DFT results

formula	space group	case	functional	remark	result	observed
Nb$_{5}$Ir	Cmmm, #65	at a pressure of 8 GPa	DFT-r2SCAN	-	near-Fermi-level density of states (DOS, window half-width ≈ 0.2 eV) 0.538 states/eV per atom	-
Pd2BiTe	P-6m2	+2.4% uniaxial strain along [1-100]	MS-PBEl	-	near-Fermi-level density of states (DOS, window half-width ≈ 0.2 eV) 0.516 states/eV per atom; average Fermi velocity 5.921 10⁵ m/s	-
RuNiCuAl	P4mm, #99	-	vdW-DF-cx	-	near-Fermi-level density of states (DOS, window half-width ≈ 0.2 eV) 0.978 states/eV per atom; average Fermi velocity 2.905 10⁵ m/s	-
V$_{3}$Pt$_{5}$	P4/mmm, #123	-	DFT-HSE06	-	near-Fermi-level density of states (DOS, window half-width ≈ 0.2 eV) 0.472 states/eV per atom	-
YNiLi	Pmma, #51	in the YNiCu lattice	DFT-r2SCAN	-	near-Fermi-level density of states (DOS, window half-width ≈ 0.2 eV) 0.641 states/eV per atom	-
Au3Cd	I4/mmm	on the lattice of Au3In	DFT-PBEsol	-	near-Fermi-level density of states (DOS, window half-width ≈ 0.2 eV) 0.293 states/eV per atom; average Fermi velocity 12.83 10⁵ m/s	-
hexagonal ZrO	-	-	HSE12s	-	near-Fermi-level density of states (DOS, window half-width ≈ 0.2 eV) 0.021 states/eV per atom	-
PtAg$_{3}$	Pm$\bar{3}$m, #221	-	AM05	-	near-Fermi-level density of states (DOS, window half-width ≈ 0.2 eV) 0.288 states/eV per atom; average Fermi velocity 8.421 10⁵ m/s	-
Sc$_{2}$Ni$_{3}$Cu$_{3}$	R32, #155	-	TPSS	-	near-Fermi-level density of states (DOS, window half-width ≈ 0.2 eV) 0.591 states/eV per atom	-
Hf4Zr2FeAs2	Amm2	-	SOGGA	-	near-Fermi-level density of states (DOS, window half-width ≈ 0.2 eV) 0.860 states/eV per atom	-
FeMo	Pm-3m	-	DFT-r2SCAN	-	near-Fermi-level density of states (DOS, window half-width ≈ 0.2 eV) 0.719 states/eV per atom; average Fermi velocity 4.461 10⁵ m/s; spin polarization near the Fermi level 22.47 %; maximum local spin moment 2.575 μ_B	-
Zr$_{2}$Nb$_{2}$Ge$_{3}$	C2/m, #12	(001) plane strained biaxially by +2.25%, remaining dimensions unchanged	DFT (LDA)	-	near-Fermi-level density of states (DOS, window half-width ≈ 0.2 eV) 0.463 states/eV per atom	-
Ta$_{3}$MnFe$_{2}$	P4/mmm, #123	-	DFT-r2SCAN	doubtful	near-Fermi-level density of states (DOS, window half-width ≈ 0.2 eV) 0.505 states/eV per atom; maximum local spin moment 1.612 μ_B	-
Sc3GeN	Pm-3m	at 3 GPa	DFT-PBEsol	-	near-Fermi-level density of states (DOS, window half-width ≈ 0.2 eV) 0.549 states/eV per atom	-
CoCuInSb	P2/m, #10	under uniaxial strain of +1.6% in the [010] direction	WC	-	near-Fermi-level density of states (DOS, window half-width ≈ 0.2 eV) 0.531 states/eV per atom	-
MnCo3	P-6m2	-	DFT (LDA)	-	near-Fermi-level density of states (DOS, window half-width ≈ 0.2 eV) 1.455 states/eV per atom; average Fermi velocity 2.592 10⁵ m/s; spin polarization near the Fermi level 9.47 %; maximum local spin moment 1.208 μ_B	Co0.75Mn0.25 (alloy, Fm-3m): ordered moment 0.6 μB (for Co, average moment)
V2S3Se	P3m1	-	vdW-DF2	-	near-Fermi-level density of states (DOS, window half-width ≈ 0.2 eV) 0.468 states/eV per atom; spin polarization near the Fermi level -70.78 %; maximum local spin moment 0.916 μ_B	-
Ce$_{4}$CuIn$_{3}$	P4/mmm, #123	-	DFT-r2SCAN	-	near-Fermi-level density of states (DOS, window half-width ≈ 0.2 eV) 2.457 states/eV per atom	-
InGeP	P3m1, #156	-	DFT-PBEsol	-	near-Fermi-level density of states (DOS, window half-width ≈ 0.2 eV) 0.298 states/eV per atom; average Fermi velocity 10.20 10⁵ m/s; energy relative to the P63mc phase -34.93 meV/atom	-
RuCu3Al5	I-4m2	+2.4% uniaxial strain along [100]	DFT-r2SCAN	-	near-Fermi-level density of states (DOS, window half-width ≈ 0.2 eV) 0.461 states/eV per atom; energy relative to the unstrained structure 3.777 meV/atom; stress along the uniaxial loading direction (positive for tension) 3.470 GPa	-
PdCu6Ge	P-6m2	-	vdW-DF3-opt1	-	near-Fermi-level density of states (DOS, window half-width ≈ 0.2 eV) 0.294 states/eV per atom	-
Ge$_{3}$S$_{5}$Te	P3m1, #156	-	HSE06+D3(BJ)	-	near-Fermi-level density of states (DOS, window half-width ≈ 0.2 eV) 0.184 states/eV per atom	-
TaS$_{2}$	-	isolated sheet, uniaxially strained in-plane by -1.2%, normal to a shortest lattice vector	DFT-PBEsol	-	near-Fermi-level density of states (DOS, window half-width ≈ 0.2 eV) 0.750 states/eV per atom; energy relative to the unstrained structure 1.542 meV/atom; 2D uniaxial stress σ (positive in tension) -1.278 N/m	-
W$_{2}$B$_{3}$	Imm2, #44	(100) plane strained biaxially by +1%, remaining dimensions unchanged	LAK	-	near-Fermi-level density of states (DOS, window half-width ≈ 0.2 eV) 0.256 states/eV per atom	-
Ru$_{5}$Pt$_{4}$	I4/mmm, #139	-	DFT-HSE06	-	near-Fermi-level density of states (DOS, window half-width ≈ 0.2 eV) 0.568 states/eV per atom	-
TiSnTaS$_{6}$	R3, #146	-	HSE06+D3(BJ)	-	near-Fermi-level density of states (DOS, window half-width ≈ 0.2 eV) 0.147 states/eV per atom	-
SrAg$_{2}$Sn$_{2}$	Pmmn, #59	-	DFT-HSE06	doubtful	near-Fermi-level density of states (DOS, window half-width ≈ 0.2 eV) 0.440 states/eV per atom	-
TiTe$_{2}$	P6$_{3}$mc, #186	in the ZrTe$_{2}$ lattice	rev-vdW-DF2	-	near-Fermi-level density of states (DOS, window half-width ≈ 0.2 eV) 0.574 states/eV per atom	-
Mo$_{5}$Ni$_{2}$	C2/m, #12	-	BEEF-vdW	-	near-Fermi-level density of states (DOS, window half-width ≈ 0.2 eV) 0.836 states/eV per atom	-
ZrNbGa	I4/mmm, #139	-	DFT-HSE06	-	near-Fermi-level density of states (DOS, window half-width ≈ 0.2 eV) 0.662 states/eV per atom	-
Ru2PtPdNi4	Pmm2	-	WC	-	near-Fermi-level density of states (DOS, window half-width ≈ 0.2 eV) 1.721 states/eV per atom	-
SrAg$_{2}$Ga$_{3}$	P6/mmm, #191	-	WC	-	near-Fermi-level density of states (DOS, window half-width ≈ 0.2 eV) 0.294 states/eV per atom	-